Calculated properties

Compound; Symmetry; System; Theory; Remark; Result; observed
VTaN; P3m1; -; PET-OMat-S (machine-learned potential); without LO-TO splitting; highest zone-center phonon frequency 556 cm-1; -
ZnMgO2; P-6m2; -2% biaxial strain in the (0001) plane; PBEsol; -; calculated smallest direct gap 1.965 eV; ZnMgO2 (alloy, P63mc): band gap 4.5 eV (film)
alpha-BeO; -; -; GW (G0W0 from PBEsol); -; calculated band gap 10.38 eV; band gap 10.5 eV
cubic AgCs2SbCl6; -; at 2 GPa; PBEsol; without LO-TO splitting; highest zone-center phonon frequency 296 cm-1; AgCs2SbCl6 (Fm-3m) at ambient pressure: highest zone-centre phonon 288 cm⁻¹ (powder, Raman)
KTaO3; Pm-3m; -; PBEsol; -; calculated band gap 2.08 eV; band gap 3.5 eV (n-type)
InN; -; +2.4% uniaxial strain along [11-20]; PBE+SOC; -; calculated band gap 0.00 eV; unstrained InN (P63mc): band gap 0.68 eV (300 K, direct)
Mg2SiO4; Fd-3m; -; PBEsol; without LO-TO splitting; highest zone-center phonon frequency 810 cm-1; highest zone-centre phonon 834 cm⁻¹ (Raman)
Ba2SeO; P4/mmm; -; PBEsol; -; volume 29.2 Å³/atom; -
rock-salt LiCl; Fm-3m; -; HSE06@PBE; -; calculated smallest direct gap 7.765 eV; band gap 9.4 eV
HfTiCN; P4/mmm; -; PBE; -; formation energy -1.43 eV/atom; -
cubic CdSe; F-43m; +2.4% biaxial strain in the (001) plane; Stillinger-Weber (force field); -; volume 28.4 Å³/atom; unstrained CdSe (P63mc): volume 28.05 Å³/atom (diffraction)
CsCl-type AgMg; -; -; PBEsol; -; "density of states within about 0.2 eV of the Fermi level 0.275 states/eV per atom; mean Fermi velocity 13.25 10⁵ m/s; Drude plasma energy (mean over directions) 8.523 eV; resistivity times mean free path, ρλ (mean over directions) 9.055 10⁻¹⁶ Ω m²"; -